Calculated properties

According to GW (G0W0@PBE), ordered Sc₀.₅Ga₀.₅N [#156] has a calculated E_gap of 2.92 eV.
At the HSEsol level, Li₂K₂AsBr [#160] (at 0.5 GPa) shows a calculated E_gap of 0.86 eV.
At the GGA-PBEsol level, NiPd₂PtGe₄ [#6] (-4.5% biaxial strain in the (001) plane) shows a calculated E_gap of 0.00 eV.
According to GGA-PBE, Hf3Ta2WN6 [P-6] (+3.6% uniaxial strain along [1-100], other dimensions held) has a calculated E_gap of 0.00 eV.
According to DFT-LDA, gadolinium sesquioxide [#164] (on the lattice of Y2O3) has a calculated E_gap of 2.84 eV. Experiment gives unstrained Gd2O3 (bixbyite, Ia-3) a band gap of 5.3 eV.
At the GGA-PBEsol level, ordered PdSi₀.₂₅Ge₀.₇₅ [#6] (at 20 GPa) shows a calculated E_gap of 0.00 eV.
According to HSE06@PBE, orthorhombic zinc germanium dinitride [#33] has a calculated E_gap of 3.26 eV. Experimentally, it has a band gap of 3.2 eV (powder, diffuse reflectance at room temperature).
According to HSE06@PBE, AlGaInP₃ [#44] (on the lattice of InGaAlAs3) has a calculated E_gap of 1.58 eV.
At the GGA-PBEsol level, ordered GaP₀.₄As₀.₂Sb₀.₄ [#8] (-1.5% uniaxial strain along [001]) shows a calculated E_gap of 0.38 eV.
According to HSE06 hybrid DFT, HfWS₄ [#187] (+1.6% biaxial strain in the (0001) plane, other dimensions held) (remark: doubtful: the step to a band edge, which was taken from another method's bands, may not hold here) has a calculated E_gap of 0.00 eV.
At the optB88-vdW level, WTa₂C₃ [#139] shows a calculated E_gap of 0.00 eV.
According to HSE06@PBE, dimagnesium silicate [#139] (at 5 GPa) has a calculated E_gap of 5.47 eV. Measurements on Mg2SiO4 (forsterite, Pnma) at ambient pressure find a band gap of 8.8 eV (298 K, approximate value).
According to GGA-PBEsol, ordered In₀.₂₅Ga₀.₅Al₀.₂₅As [#115] (-1.2% uniaxial strain along [100]) has a calculated E_gap of 0.34 eV.
At the DFT-LDA level, ordered PbHf₀.₅Ti₀.₅O₃ [#123] shows a calculated E_gap of 1.57 eV.
According to GGA-PBEsol, VTi₃O₈ [#65] (started as Cmmm (form 1)) has a calculated E_gap of 0.00 eV.
According to HSE03, Cr2F5 [C2/c] (spins ferromagnetic) has a calculated E_gap of 1.86 eV.